{"formula": "Hf5Te4", "sg": "No. 87", "xc": "vdW-DF-cx", "magnetic moment [μ_B/atom]": 0.00}
{"formula": "tetragonal potassium azide", "xc": "r2SCAN", "volume per atom [A^3/atom]": 16.3, "experimental value": "volume 16.62 Å³/atom (diffraction)"}
{"formula": "bixbyite-type vanadium trioxide", "xc": "HSE06", "computed band-gap energy [eV]": 2.22, "experimental value": "V2O3 (monoclinic, C2/c): optical gap 0.66 eV (low-temperature insulating phase)"}
{"formula": "BeCa2Si2O7", "sg": "No. 113", "xc": "r2SCAN", "bulk modulus B [GPa]": 118}
{"formula": "Ga2Ti6C", "sg": "No. 164", "xc": "r2SCAN", "E_form [eV/atom]": -0.53}
{"formula": "Sc3CdN", "sg": "Pm-3m", "xc": "r2SCAN", "bulk modulus B [GPa]": 111}
{"formula": "L12 Fe3Ni", "sg": "Pm-3m", "case": "double counting: fixed, bands: r2scan, kelvin: 600", "xc": "r2SCAN+DMFT at 600 K with a fixed double counting", "magnetic-ion character at the poorer band edge in DMFT, set to 0 if gapless or if a wide band determines the gap [%]": 0.00}
{"formula": "rocksalt calcia", "xc": "r2SCAN", "E_form [eV/atom]": -3.23, "experimental value": "formation enthalpy -151.9 kcal/mol (rock-salt, 298 K)"}